r2SCAN gives cubic AlSr2AsO6 (space group Fm-3m, no. 225) an average volume per atom of 10.7 Å3/atom.
r2SCAN predicts that triclinic intermetallic Cu2Au13 (space group P-1, no. 2) has a compression modulus of 154 GPa.
r2SCAN gives tetragonal intermetallic Tm3Ru2 (space group I4/mmm, no. 139) an average volume per atom of 21.2 Å3/atom.
r2SCAN predicts that PbZn8Ge3O16 (space group P2) has a density of 6.56 g/cc, an energy above the convex hull of competing phases of 20 meV/atom and an energy of cohesion of 4.16 eV atom⁻¹.
r2SCAN gives the (001) surface of monoclinic nickel copper germanide NiCu4Ge (space group P2_1/m, no. 11) (remark: on (001), with the saddle 0.06 eV below the gas) a r²SCAN barrier height Eb for dissociative chemisorption of gaseous H2 of 0 eV.
r2SCAN gives orthorhombic dysprosium oxide Dy2O3 (space group Pbcn, no. 60) an average volume per atom of 14.0 Å3/atom. Experimentally, Dy2O3 (Ia-3) has a volume of 15.01 Å³/atom (diffraction).
r2SCAN gives tetragonal intermetallic NbAu3 (space group I4/mmm, no. 139) an E_f of -0.04 eV atom⁻¹.
HSE06 predicts that PbSi2O5 (space group Pnna) has an E_f of -2.44 eV atom⁻¹.
DD-RSH-CAM gives orthorhombic B10O9N4 (space group Amm2, no. 38) a calculated difference between the lowest direct and fundamental band gaps (E_dir − Eg) in DD-RSH-CAM of 0.00 eV.
HSE06 predicts that cubic nickel vanadium oxide Ni3V2O8 (space group P4_332, no. 212) (remark: the magnetic order is undecided) has a max. atomic moment of 1.70 μ_B and a saturation magnetic polarisation Js of 0.08 T. When Ni3V2O8 (Cmce) is measured, the ordered moment is 2.4 μB (single crystal, for Ni, 0.1 K, single-crystal neutron diffraction).
r²SCAN+rVV10 predicts that trigonal silver gold tantalum telluride AgAu2TaTe4 (space group P3m1, no. 156) has an E_f of -0.02 eV atom⁻¹.
r2SCAN predicts that hexagonal Zr2ScN2Te (space group P6_3/mmc, no. 194) has an average volume per atom of 15.3 Å3/atom.
HSE06+D3 predicts that monoclinic Al7TlP8S32 (space group P2, no. 3) has an E_f of -0.61 eV atom⁻¹.
r²SCAN+rVV10 gives the (10-12) surface of hexagonal B3S3Cl3 (space group P6_3/m, no. 176) a surface energy γ of 0.09 J/m^2.
a search for surface states (r²SCAN) gives monoclinic BeCu2SiSe2S2 (space group Pc, no. 7) a calculated total extent of surface states into the band gap of 0.06 eV, a calculated in-gap extent of occupied surface states above the bulk VBM of 0.00 eV and a calculated extent of unoccupied surface states into the band gap of 0.06 eV.
r2SCAN predicts that trigonal zirconium cadmium boride Zr3Cd2B4 (space group P-3m1, no. 164) has a density of 7.04 g/cc, an energy above the convex hull of competing phases of 20 meV/atom, an energy of cohesion of 5.62 eV atom⁻¹ and a DOS(EF) of 0.22 per eV per atom.
r2SCAN predicts that orthorhombic gallium sulfide Ga2S3 (space group Iba2, no. 45) has a density of 3.45 g/cc, an energy above the convex hull of competing phases of 49 meV/atom and an energy of cohesion of 3.67 eV atom⁻¹. In the lab, Ga2S3 (Cc) shows a density of 3.7 g/cm³ and a cohesive energy of 3.92 eV per atom (heats of formation).
HSE06, as a correction to r²SCAN+rVV10 predicts that the (102) surface of tetragonal calcium tin fluoride CaSnF6 (space group P4_2/mcm, no. 132) (remark: about 0.3 eV more on a face of like energy) has a HSE06 ionization potential of 11.38 eV and a depth of the HSE06 conduction band minimum below the vacuum level of 3.87 eV.
r²SCAN+rVV10 gives cubic BiRaTlTeO6 (space group F-43m, no. 216) an average volume per atom of 15.5 Å3/atom.
HSE06 gives monoclinic aluminum tungsten oxide AlWO4 (space group C2/m, no. 12) a calculated bandgap of 2.35 eV.
HSE06 gives trigonal In3Se3S (space group P-3m1, no. 164) a calculated minimum vertical gap between the valence and conduction bands of 1.17 eV and a calculated band gap in the presence of spin-orbit coupling of 0.59 eV.
r2SCAN predicts that cubic Cu3TaPo4 (space group P-43m, no. 215) has a high-frequency dielectric constant ε∞ (r2SCAN) of 9.88.
r2SCAN predicts that monoclinic lanthanum cerium thorium nitride La2CeThN4 (space group P2/m, no. 10) has a max. atomic moment of 0.62 μ_B, a saturation magnetic polarisation Js of 0.00 T, a magnitude of the spin polarisation of the Fermi-level density of states of 0.00 % and an energy of the lowest non-ferromagnetic order relative to the ferromagnetic state of -5 meV per magnetic atom.
r²SCAN+rVV10 gives the (02-21) surface of rhombohedral mercury tin fluoride HgSnF6 (space group R-3, no. 148) a surface energy γ of 0.53 J/m^2.